According to r2SCAN+U, Ni2NaTeO6 (space group C2221, #20) has a largest atomic moment of 1.69 μB, a magnetisation of 0.00 T and a lead of parallel spins over the best other order of -2 meV per magnetic atom.
According to r²SCAN, Sr2ScOsO6 (space group I4/m) has a largest atomic moment of 1.22 μB, a magnetisation of 0.00 T and a lead of parallel spins over the best other order of -161 meV per magnetic atom. Experimentally, Sr2ScOsO6 (P21/c) has an ordered moment of 1.6 μB (powder, for Os, neutron diffraction).
According to r2SCAN+U, Ni2Ag3F7 (space group Imm2, #44) has a largest atomic moment of 1.74 μB, a magnetisation of 0.00 T and a lead of parallel spins over the best other order of -6 meV per magnetic atom.
According to r²SCAN, MnRbI3 (space group I4/mcm, #140) has a largest atomic moment of 4.51 μB, a magnetisation of 0.00 T and a lead of parallel spins over the best other order of -43.2 meV per magnetic atom.